DFT results

Na₂PbPBr (Cmmm) by DFT (LDA) → formation energy from the elements -0.60 eV atom⁻¹
Na₃AgH₄O₄ (Cm), -2.25% axial strain in the [010] direction by DFT (PBEsol) → a 10.97 Å, b 6.786 Å, c-axis lattice parameter 3.406 Å, density ρ 3.305 g/cc, average nearest-neighbor distance 1.427 Å, smallest first-neighbour distance of silver 2.392 Å
In3Ga4AlP8 (Pm) by HSE06+D3(BJ)-ATM → computed E_g^dir 1.871 eV
Zn4TeSSe2 (P3m1) by DFT (r2SCAN) → average volume per atom 23.3 Å^3/atom
HfZrTiGeO₈ (I4̄) by hybrid DFT (HSE06) → computed band gap 4.88 eV
Cs (Im-3m) by DFT (PBEsol) → near-Fermi-level density of states (DOS, window half-width ≈ 0.2 eV) 1.282 states/eV per atom, average v_F 5.312 10⁵ m/s
ordered Mg₀.₅Cd₀.₅S (P3m1), -3% axial strain in the [112̄0] direction by LDA (VWN) → computed band gap 1.67 eV
ordered Ba₀.₅Ca₀.₅Mo₀.₅W₀.₅O₄ (I4̄) by DFT (PBEsol) → average volume per atom 14.7 Å^3/atom
wurtzite CdTe (P6₃mc) by DFT (PBE) (remark: without LO-TO splitting) → highest-frequency Γ mode without LO–TO splitting 139 1/cm [lab value: CdTe (F-43m): highest zone-centre phonon = 141 cm⁻¹ (Raman scattering)]
HfRu₅ (F4̄3m) by SevenNet-0 (machine-learned potential) → average volume per atom 15.4 Å^3/atom
Be₃ZnSSe₃ (R3m) by DFT (LDA) (remark: doubtful: it includes the strain energy of another functional's geometry) → formation energy from the elements -0.83 eV atom⁻¹
Ti3Pb3S2O2 (C2) by DFT (LDA) (remark: doubtful: it includes the strain energy of another functional's geometry) → formation energy from the elements -1.12 eV atom⁻¹
YInGaN₃ (Imm2) by PET-OMAD-S (machine-learned potential) → softest optical mode frequency at q = 0 (negative if unstable) -175.1 1/cm
PtCu2Al3 (P4/mmm) by DFT (PBEsol) → average volume per atom 13.5 Å^3/atom
Ni₂PCl (P3m1) by PET-OMat-S (machine-learned potential) → average volume per atom 15.9 Å^3/atom
YAg (Cmcm) by PET-MAD-S 1.6 (machine-learned potential) → softest optical mode frequency at q = 0 (negative if unstable) 87.76 1/cm